PET-OMAD-S (machine-learned potential) run on ordered PbSe0.25S0.25Te0.5 [P4/mmm, #123] finished: shear modulus (Hill average) = 21.88 GPa, Young's modulus (Hill average) = 56.71 GPa, elastic constant C11 = 125.7 GPa, elastic constant C12 = 5.86 GPa, elastic constant C13 = 7.28 GPa, elastic constant C33 = 125.1 GPa
SevenNet-l3i5 (machine-learned potential) run on ordered LiTa0.5Nb0.5Se3 [R-3, #148] finished: shear modulus (Hill average) = 24.77 GPa, Young's modulus (Hill average) = 63.37 GPa, elastic constant C11 = 69.53 GPa, elastic constant C12 = 23.58 GPa, elastic constant C13 = 41.68 GPa, elastic constant C33 = 92.23 GPa
PET-MAD-S 1.6+D3(BJ) (machine-learned potential) run on Be2HgSeTe2 [Imm2, #44] finished: shear modulus (Hill average) = 29.27 GPa, Young's modulus (Hill average) = 74.75 GPa, Poisson's ratio (Hill average) = 0.277, longitudinal speed of sound in a polycrystal = 3.873 km/s, transverse speed of sound in a polycrystal = 2.151 km/s, elastic Debye temperature = 246.6 K
PBE run on ScLiO2 [P-6m2, #187] finished: shear modulus (Hill average) = 57.95 GPa, Young's modulus (Hill average) = 151.3 GPa, Poisson's ratio (Hill average) = 0.305, longitudinal speed of sound in a polycrystal = 8.309 km/s, transverse speed of sound in a polycrystal = 4.398 km/s
GFN1-xTB (tight binding) run on Al4P3As [Amm2] finished: shear modulus (Hill average) = 35.64 GPa, Young's modulus (Hill average) = 91.36 GPa, Poisson's ratio (Hill average) = 0.282, Vickers hardness (empirical estimate) = 5.382 GPa, longitudinal speed of sound in a polycrystal = 6.625 km/s, transverse speed of sound in a polycrystal = 3.652 km/s
MACE-MPA-0 (machine-learned potential) run on wurtzite MgSe [P63mc] finished: shear modulus (Hill average) = 17.83 GPa, Young's modulus (Hill average) = 47.59 GPa, elastic constant C11 = 73.46 GPa, elastic constant C12 = 39.40 GPa, elastic constant C13 = 32.82 GPa, elastic constant C33 = 74.45 GPa
PBE run on SnPbO3 [Pm-3m, #221], cell parameters taken from PbTiO3 finished: shear modulus (Hill average) = 113.4 GPa, Young's modulus (Hill average) = 292.9 GPa, elastic constant C11 = 415.4 GPa, elastic constant C12 = 143.6 GPa, elastic constant C44 = 100.5 GPa
PET-OMat-S (machine-learned potential) run on TiTaWCo9 [P3m1] finished: shear modulus (Hill average) = 121.4 GPa, Young's modulus (Hill average) = 307.2 GPa, elastic constant C11 = 412.6 GPa, elastic constant C12 = 137.8 GPa, elastic constant C13 = 105.8 GPa, elastic constant C33 = 439.6 GPa
MACE-MPA-0 (machine-learned potential) run on SnZrBa2Se6 [P4/mmm, #123] finished: shear modulus (Hill average) = 12.02 GPa, Young's modulus (Hill average) = 32.81 GPa, elastic constant C11 = 82.40 GPa, elastic constant C12 = 21.48 GPa, elastic constant C13 = 22.29 GPa, elastic constant C33 = 68.65 GPa
PET-OMat-S (machine-learned potential) run on ordered HgSe0.5Te0.5 [P3m1, #156], cell parameters taken from Cd2SeTe finished: shear modulus (Hill average) = 12.63 GPa, Young's modulus (Hill average) = 34.37 GPa, elastic constant C11 = 59.47 GPa, elastic constant C12 = 35.86 GPa, elastic constant C13 = 27.58 GPa, elastic constant C33 = 68.28 GPa
PBEsol run on Sn2RbAsBr2 [P-6m2, #187] finished: shear modulus (Hill average) = 12.91 GPa, Young's modulus (Hill average) = 34.07 GPa, elastic constant C11 = 40.34 GPa, elastic constant C12 = 24.36 GPa, elastic constant C13 = 24.06 GPa, elastic constant C33 = 61.84 GPa
PBEsol run on GeS [R3m, #160] finished: shear modulus (Hill average) = 40.76 GPa, Young's modulus (Hill average) = 97.98 GPa, elastic constant C11 = 131.2 GPa, elastic constant C12 = 28.37 GPa, elastic constant C13 = 34.21 GPa, elastic constant C33 = 63.20 GPa
SevenNet-0 (machine-learned potential) run on LaBiAl2O6 [P4/mmm] finished: shear modulus (Hill average) = 108.1 GPa, Young's modulus (Hill average) = 274.3 GPa, elastic constant C11 = 309.7 GPa, elastic constant C12 = 136.3 GPa, elastic constant C13 = 138.8 GPa, elastic constant C33 = 331.9 GPa
PBE run on Ge3C [Cm, #8] (remark: doubtful) finished: shear modulus (Hill average) = 58.06 GPa, Young's modulus (Hill average) = 140.9 GPa, Poisson's ratio (Hill average) = 0.213, longitudinal speed of sound in a polycrystal = 5.429 km/s, transverse speed of sound in a polycrystal = 3.277 km/s, elastic Debye temperature = 414.2 K
MACE-MPA-0 (machine-learned potential) run on TiScLa2O6 [Fm-3m, #225] finished: shear modulus (Hill average) = 51.24 GPa, Young's modulus (Hill average) = 140.3 GPa, elastic constant C11 = 317.7 GPa, elastic constant C12 = 110.3 GPa, elastic constant C44 = 30.60 GPa, Poisson's ratio (Hill average) = 0.370
MACE-MPA-0 (machine-learned potential) run on SnZrBa2O6 [P4/mmm, #123] finished: shear modulus (Hill average) = 82.26 GPa, Young's modulus (Hill average) = 206.5 GPa, elastic constant C11 = 259.5 GPa, elastic constant C12 = 78.11 GPa, elastic constant C13 = 80.86 GPa, elastic constant C33 = 267.4 GPa
rigid-ion Morse (force field) run on alpha-cristobalite SiO2 finished: shear modulus (Hill average) = 39.02 GPa, Young's modulus (Hill average) = 66.77 GPa, elastic constant C11 = 61.54 GPa, elastic constant C12 = 8.63 GPa, elastic constant C13 = -4.77 GPa, elastic constant C33 = 40.93 GPa [experiment: shear modulus = 39.1 GPa (low cristobalite), Young's modulus = 65.17 GPa (α-cristobalite, 298 K, isotropic aggregate average from single-crystal elastic constants), C11 = 59.4 GPa (Brillouin scattering), C12 = 3.8 GPa (Brillouin scattering), C13 = -4.4 GPa (single crystal, Brillouin scattering), C33 = 42.4 GPa (single crystal, Brillouin scattering)]
LDA run on Sn3N4 [I-43d, #220] finished: shear modulus (Hill average) = 56.83 GPa, Young's modulus (Hill average) = 145.1 GPa, elastic constant C11 = 143.1 GPa, elastic constant C12 = 90.46 GPa, elastic constant C44 = 94.54 GPa [experiment: Sn3N4 (γ, spinel, Fd-3m): shear modulus = 64 GPa (nanoindentation)]
PET-OMat-S (machine-learned potential) run on RuBi2FeO6 [R3] finished: shear modulus (Hill average) = 32.92 GPa, Young's modulus (Hill average) = 89.33 GPa, elastic constant C11 = 187.0 GPa, elastic constant C12 = 127.2 GPa, elastic constant C13 = 70.70 GPa, elastic constant C33 = 104.3 GPa
PET-MAD-S 1.6 (machine-learned potential) run on GaIn6Sb2As5 [R3m, #160] finished: shear modulus (Hill average) = 24.09 GPa, Young's modulus (Hill average) = 62.53 GPa, elastic constant C11 = 86.31 GPa, elastic constant C12 = 35.10 GPa, elastic constant C13 = 30.31 GPa, elastic constant C33 = 100.4 GPa
MACE-MPA-0 (machine-learned potential) run on PdCo5GeSi5 [Pmm2] finished: shear modulus (Hill average) = 59.49 GPa, Young's modulus (Hill average) = 157.9 GPa, Poisson's ratio (Hill average) = 0.328, longitudinal speed of sound in a polycrystal = 5.702 km/s, transverse speed of sound in a polycrystal = 2.888 km/s, elastic Debye temperature = 422.0 K
r2SCAN run on cubic BiK3 [Fm-3m, #225] finished: shear modulus (Hill average) = 7.90 GPa, Young's modulus (Hill average) = 19.94 GPa, elastic constant C11 = 17.72 GPa, elastic constant C12 = 12.15 GPa, elastic constant C44 = 15.36 GPa
rigid-ion Morse (force field) run on ordered Mg1.5Zn0.5SiO4 [R-3m, #166] finished: shear modulus (Hill average) = 100.5 GPa, Young's modulus (Hill average) = 255.4 GPa, elastic constant C11 = 323.4 GPa, elastic constant C12 = 121.6 GPa, elastic constant C13 = 110.6 GPa, elastic constant C33 = 337.5 GPa
MACE-MPA-0 (machine-learned potential) run on GaAlB2N4 [Cm] finished: shear modulus (Hill average) = 130.5 GPa, Young's modulus (Hill average) = 328.1 GPa, Poisson's ratio (Hill average) = 0.257, Vickers hardness (empirical estimate) = 19.71 GPa, longitudinal speed of sound in a polycrystal = 9.623 km/s, transverse speed of sound in a polycrystal = 5.504 km/s